| formula | symmetry | case | functional | remark | result | expt. |
|---|---|---|---|---|---|---|
| CuAu-I Ga0.5Al0.5As | - | +0.8% axial strain in the [001] direction | HSE06@PBE | - | computed band gap 1.75 eV | - |
| α-titanium | P6_3/mmc, #194 | at 3 gigapascals | optB88-vdW | - | resistivity times mean free path, ρλ (along c) 9.684 10⁻¹⁶ Ω m² | - |
| PtRuAgAl | I-4m2, #119 | cell parameters taken from TiRuAgAl | DFT-LDA | doubtful | net magnetic moment 0.00 μB per atom | - |
| Ga2AlN3 | P3m1 | +2% biaxial strain in the (0001) plane | DFT (r2SCAN) | - | mean electron effective mass 0.20 electron masses | - |
| zinc-blende AlP | F-43m | - | PBE+D3 | - | hole mass (harmonic mean over directions) 0.352 m_e | - |
| α-molybdenum diboride | - | at 5 gigapascals | DFT (PBEsol) | without LO-TO splitting | highest zone-center phonon frequency 866 cm⁻¹ | - |
| CdZn2SSe2 | I-4m2, #119 | - | PET-OMAD-S (machine-learned potential) | - | elastic constant C44 32.21 GPa; Poisson's ratio (Hill average) 0.328; longitudinal speed of sound in a polycrystal 4.261 km/s; transverse speed of sound in a polycrystal 2.154 km/s; elastic Debye temperature 252.8 K | - |
| AuCu3-type YIn3 | Pm-3m | +1.5% biaxial strain in the (001) plane, other dimensions held | DFT (PBEsol) | - | resistivity at 300 K 13.9 μΩ cm | unstrained YIn3 (Pm-3m): resistivity = 8 μΩ cm (single crystal, 295 K, four-wire resistance) |